Computed values

ThCr2Si2-type Co₂LaSi₂ in No. 139 | r2SCAN | atomic volume 16.2 Å^3/atom [experiment: volume 16.27 Å³/atom (diffraction)]
vanadium digermanide in No. 180 | r2SCAN | atomic volume 14.4 Å^3/atom
cobalt(IV) oxide in No. 12 | r²SCAN+U | atomic volume 10.5 Å^3/atom [experiment: CoO2 (Cm): volume 10.12 Å³/atom (diffraction)]
AuSiP in No. 160 | r2SCAN | atomic volume 20.3 Å^3/atom
Be₂ZnSe₃ in No. 9 | r2SCAN | atomic volume 18.9 Å^3/atom
B3 beryllium telluride | r2SCAN | atomic volume 22.6 Å^3/atom
AuBaO₂ in No. 12 | r2SCAN | atomic volume 18.1 Å^3/atom
ScAl2F9 in P-3m1 | r2SCAN | atomic volume 13.1 Å^3/atom
MoBa₃N₄ in No. 61 | r2SCAN | atomic volume 21.5 Å^3/atom
CrTiSbO6 in P42nm | r²SCAN+U | atomic volume 10.7 Å^3/atom
Mg2VO3 in Immm | r²SCAN+U | atomic volume 9.6 Å^3/atom
Sc₄SiS₃ in No. 139 | r2SCAN | atomic volume 18.4 Å^3/atom
PdRhLa₃ in No. 14 | r2SCAN | atomic volume 28.5 Å^3/atom
diyttrium dioxide sulfide in No. 139 | r2SCAN | atomic volume 16.8 Å^3/atom
Ta₇HoO₁₉ in No. 188 | r2SCAN | atomic volume 12.3 Å^3/atom
tetragonal CrB in I41/amd | r2SCAN | atomic volume 8.2 Å^3/atom [experiment: CrB (Cmcm): volume 8.50 Å³/atom (diffraction)]
double perovskite Ba2NiMoO6 in Fm-3m | HSE06 | atomic volume 13.0 Å^3/atom [experiment: volume 13.03 Å³/atom (diffraction)]
B2 MgSc | r2SCAN | atomic volume 23.2 Å^3/atom
PdMn₂B in No. 63 | PBEsol | atomic volume 10.6 Å^3/atom
GdNi2Ga in Pnma | r2SCAN | atomic volume 16.1 Å^3/atom
B27 CuY | r2SCAN | atomic volume 21.5 Å^3/atom
Ag₃Dy₂CsTe₅ in No. 63 | r²SCAN+rVV10 | atomic volume 30.8 Å^3/atom [experiment: volume 30.92 Å³/atom (293 K, diffraction)]
Pt₃Se₄ in No. 166 | rev-vdW-DF2 | atomic volume 20.1 Å^3/atom
Be₃ZnSe₄ in No. 215 | r2SCAN | atomic volume 18.5 Å^3/atom
Ho3Ni2Si3 in Cmcm | r2SCAN | atomic volume 17.8 Å^3/atom
TiW7 in Im-3m | r2SCAN | atomic volume 15.8 Å^3/atom
Hg₃MgS₄ in No. 215 | r²SCAN+rVV10 | atomic volume 24.8 Å^3/atom
Ni₃ScSi₂ in No. 12 | r2SCAN | atomic volume 13.0 Å^3/atom
BaCo12Si6 in R-3m, no spin | r2SCAN | atomic volume 12.9 Å^3/atom
lithium ruthenate in No. 12 | r2SCAN | atomic volume 8.7 Å^3/atom
TiRu₂Ge in No. 225 | r2SCAN | atomic volume 13.8 Å^3/atom
tiemannite (mercury(II) selenide) | r2SCAN | atomic volume 29.6 Å^3/atom [experiment: volume 28.07 Å³/atom (diffraction)]